Calculated properties

Task: estimate the PBEsol at r²SCAN's lattice result for the carbon–aluminum complex (C_O–Al_Zr) in baddeleyite (ZrO2) (charge +3, at a 3-fold site of O, C1 symmetry, local vibrational mode: the 2nd highest of 3, mainly a stretch of O-C) (remark: its lab check passed, but had no case like this).
Answer: harmonic wavenumber 1276 cm-1

Task: estimate the HSE06 on r²SCAN geometries result for an In atom (bonded to 6 O; 3.89 Å from the defect) at an O vacancy (charge 0; the missing O was bonded to 1 Ga and 3 Zn; nearest metals Zn at 1.4 Å, Ga at 1.6 Å, Zn at 2.0 Å, Zn at 2.0 Å and Ga at 3.1 Å) in amorphous multicomponent oxide with In, Ga and Zn cations in a mole ratio of 1:3:2 (remark: such values missed their lab check, which had only other elements; a learned potential made the glass; the sign means little, as η is near 1).
Answer: quadrupole coupling C_Q of ¹¹⁵In 263 MHz

Task: estimate the r²SCAN+rVV10 result for single V atom on free-standing monolayer 1H-MoS2 with one S of the top layer substituted by O (remark: not checked against measurements; assumes that the spin changes freely).
Answer: barrier to pass through the sheet from where it lands (from above) 2.48 eV and barrier to pass through the sheet from where it lands (from below) 2.27 eV

Task: estimate the r²SCAN+rVV10 with PBEsol's Born charges and ε∞ result for LaAlO3 (space group Imma) (remark: its symmetry isn't settled).
Answer: static dielectric constant (at 0 K) 26.2

Q: What does PBE0-D3(BJ)//ωB97X-D3(BJ) give for dissociative electron attachment to gas-phase SbClBr2 yielding Cl⁻ and SbBr2 (remark: not checked against measurements)?
A: The thermochemical threshold energy at 0 K is -0.23 eV.

Task: estimate the PBEsol ΔSCF on r²SCAN+rVV10 geometries result for an I atom (bonded to Hf, and to W of the surface; one of 2 alike) of intact adsorbed HfI4 on pristine W(110) (at a coverage of 0.88/nm²) (remark: not checked against measurements; partly dissociated, with a bond stretched by over 18%).
Answer: core-level I 3d5/2 binding-energy shift (relative to I bonded to Hf in gaseous HfI4, after adding the adsorbate-free surface's work function) -1.41 eV

Task: estimate the DFT (r2SCAN) result for Al on Hf's site in monoclinic HfO2 (space group P21/c) (in its lowest form at each charge) (remark: not checked against measurements).
Answer: lowest principal value of the elastic dipole (positive if it expands the crystal) (charge -1, Fermi level at the valence band top) -14.8 eV, middle principal value of the elastic dipole (positive if it expands the crystal) (charge -1, Fermi level at the valence band top) -4.2 eV and highest principal value of the elastic dipole (positive if it expands the crystal) (charge -1, Fermi level at the valence band top) -0.3 eV

Task: estimate the HSE06 on r²SCAN geometries result for a Ga atom (bonded to 4 O at 1.83 to 1.87 Å) in InGaZnO4 (amorphous, low density, 4.75 g/cm³) (pristine, quenched model 7) (remark: such values missed their lab check; a learned potential made the glass).
Answer: quadrupole coupling C_Q of ⁷¹Ga 13.1 MHz

Task: estimate the LC-ωPBE-D3(BJ)/SMD//B3LYP-D4 with no outer waters result for the aqueous equilibrium [In(H2O)6]³⁺ + CH4N2O ⇌ [In(CH4N2O)(H2O)5]³⁺ + H2O (ligand, in any protonation state: urea) (remark: the same calculation in ωB97M-V/SMD missed its lab check; the method's mean absolute error on like measurements is 8.8 log units).
Answer: log10 of the binding constant at 25 °C 2.2

Task: estimate the hybrid DFT (HSE06) result for interstitial W in α-Al2O3 (space group R-3c) (charge +1, spin 1/2, about Ci symmetry, nucleus: Al with 6 O at 1.83 to 1.98 Å, 3.69 Å from the atom with the most spin, mean of 2 alike) (remark: the sign means little, as η is near 1).
Answer: quadrupole coupling eQVzz/h of ²⁷Al 3.04 MHz and field-gradient asymmetry η 0.91

Q: What does B2GP-PLYP-D3(BJ)//ωB97X-D3(BJ) give for the gas-phase dissociative ionization e⁻ + ZrPhCl3 → ZrCl3 + Ph⁺ + 2 e⁻ (remark: not checked against measurements)?
A: The thermochemical threshold energy at 0 K is 11.76 eV.

Task: estimate the optB88-vdW//rev-vdW-DF2 result for the elementary step SiHBr3* + * → SiBr3* + H* on Mo(110) (remark: not checked against measurements).
Answer: reaction energy (each species adsorbed separately) -1.33 eV

Q: What does DFT (r2SCAN) give for B2 Ca1 Ir2 (space group No. 70) (axes labelled in order of increasing length, a to c)?
A: The lattice constant a is 5.954 Å, the lattice constant b is 9.242 Å and the lattice constant c is 10.647 Å.
In experiments on it, a = 5.877, b = 9.257, c = 10.727 Å (diffraction, on the paper's own axes).

Task: estimate the r²SCAN+rVV10//rev-vdW-DF2 result for Cl-precovered Rh(111) (7.0 × 10¹⁴ Cl cm⁻²): H2* → 2 H* (in-plane cell area 1.01 nm²) (remark: the same calculation in rev-vdW-DF2 missed its lab check on clean surfaces' barriers; the slab's lower magnetic state isn't used).
Answer: activation barrier from the adsorbed reactant 0.06 eV, reverse activation barrier from the separately adsorbed products 0.74 eV and energy of the transition state relative to the gas-phase reactant 0.06 eV

Task: estimate the DFT (r2SCAN) result for an O atom (bonded to 4 In; 3.77 Å from the defect) at interstitial H (charge +1; as a hydroxyl; nearest metals In at 2.9 Å, In at 2.9 Å, In at 2.9 Å, In at 3.1 Å and In at 3.1 Å) in amorphous In2O3 (remark: not checked against measurements; a learned potential made the glass; without the cell's charged background, about 0.2 eV higher per unit of positive charge; with the core hole its sign may differ).
Answer: initial-state O 1s binding-energy shift (relative to its element's mean in the defect-free film) 0.39 eV and initial-state O 1s binding-energy shift (relative to the same atom without the defect) -0.04 eV

Task: estimate the LC-ωPBE-D3(BJ)/SMD//B3LYP-D4 with no outer waters result for the aqueous conversion of [YCl(OH)(H2O)6]⁺ (dodecahedral, singlet) to [YCl(OH)(H2O)4]⁺ (octahedral, singlet) (balanced by liquid water) (remark: not checked against measurements).
Answer: standard Gibbs energy change at 25 °C -6.2 kJ/mol